r²SCAN gives ZnCd2Al3Bi3Se3 (Cm) (remark: without LO-TO splitting) a highest zone-center phonon frequency of 336 cm⁻¹. GFN1-xTB (tight binding) gives WSSe (R3m) (+1.5% biaxial strain in the (0001) plane, other dimensions held) (remark: doubtful: it relaxed to a cell whose proportions differ from the given one's by over 8%) a calculated smallest direct gap of 1.907 eV. As measured, WSSe (alloy, P63/mmc) has an optical gap of 1.77 eV (1 layer, micro-photoluminescence peak). PET-OMat-S (machine-learned potential) predicts that Ag2ZnGeTe4 (I-4) has a lowest optical phonon at the zone centre (negative if imaginary) of 26.53 cm⁻¹. r²SCAN predicts that KSr2O6I (R-3) ((11-20)-plane biaxial strain: +1.5%, cell clamped out of plane) has a mean distance to the nearest neighbour of 2.084 Å, a shortest distance from K to its first shell of neighbours of 2.604 Å and a longest distance from K to its first shell of neighbours of 2.634 Å. r²SCAN predicts that NaLaTe2 (R-3m) has a calculated band gap of 1.86 eV. HSE gives InGaPAs (P3m1) a calculated band gap of 0.82 eV. HSE predicts that B1 SrO has a calculated smallest direct gap of 4.877 eV. As measured, it has a smallest direct gap of 5.79 eV (NaCl type, single crystal, 2 K, direct gap at X point). r²SCAN predicts that SrGeBr (R-3m) has a lowest optical phonon at the zone centre (negative if imaginary) of 45.94 cm⁻¹. MACE-MPA-0 (machine-learned potential) gives InGaBAlP4 (Pm) (-2.4% axial strain in the [001] direction) an energy relative to the unstrained cell of 4.126 meV/atom and a uniaxial stress, positive in tension of -2.745 GPa. r²SCAN+rVV10 predicts that TiNbAl6 (P4/mmm) has a formation energy of -0.46 eV per atom. PET-OMat-S (machine-learned potential) gives MoSi2-type Au2Al a lowest optical phonon at the zone centre (negative if imaginary) of 76.13 cm⁻¹. HSE gives Ca2Ag3Ga (Cm) a formation energy of -0.32 eV per atom. SevenNet-l3i5 (machine-learned potential) predicts that Rh2AgCu3 (P4/mmm) (remark: doubtful: it relaxed to a cell whose proportions differ from the given one's by over 8%) has a volume of 13.8 Å³ per atom. GGA-PBEsol predicts that Co2FeGa (P4/mmm) has a net magnetic moment of 1.22 μB per atom. Measurements on Co2FeGa (Fm-3m) find a saturation moment per atom of 1.292 μB. rVV10 predicts that Sb2AsS2 (C2/m) (at 3 GPa) has a density of states within about 0.2 eV of the Fermi level of 0.019 states/eV per atom. revTPSS predicts that Rb2Li2SrP2 (R-3m) has a calculated band gap of 0.00 eV.